Simulation summary

BiCs$_{2}$K$_{2}$PZn (#160) by HSE06 => theoretical E$_{gap}$ 1.1 eV
MgZn2HgTe4 (Pm) by HISS => theoretical E$_{gap}$ 1.7 eV
Ta$_{7}$W (#65) by LDA => theoretical E$_{gap}$ 0.0 eV
ordered Al$_{0.75}$Ga$_{0.25}$ (#221) by HSE06 => theoretical E$_{gap}$ 0.0 eV
Sc$_{2}$Se$_{4}$Sn (#166) by evGW@r²SCAN => theoretical E$_{gap}$ 1.9 eV
Na$_{2}$SSe$_{3}$SnZn (#8) by PBEsol => theoretical E$_{gap}$ 0.6 eV
Si2S3O (C2), +1% biaxial strain in the (010) plane by HSE12s => theoretical E$_{gap}$ 4.6 eV
Hg2SeTe (R3m), +4.5% biaxial strain in the (11-20) plane, other dimensions held by HSE06 => theoretical E$_{gap}$ 0.0 eV
MgO$_{3}$Si (#72), strained +1.12% in shear between [001] and [010] by HSE06 => theoretical E$_{gap}$ 6.1 eV; vs expt.: unstrained MgO3Si (enstatite, Pbca): band gap = 8.8 eV (300 K, normal-incidence specular reflectance)
ordered In$_{0.8}$Al$_{0.2}$P (#82) by LDA => theoretical E$_{gap}$ 1.1 eV; vs expt.: In0.8Al0.2P (P63mc): band gap = 1.8 eV (nanostructure, 300 K, broad cathodoluminescence peak assigned to the shell)
Cd$_{2}$PbSe$_{4}$Zn (#6) by HSE06 => theoretical E$_{gap}$ 1.3 eV
Mo2ZrS3Te3 (P3m1), on the lattice of Hf2ZrS3Te3 by HSE06 => theoretical E$_{gap}$ 0.0 eV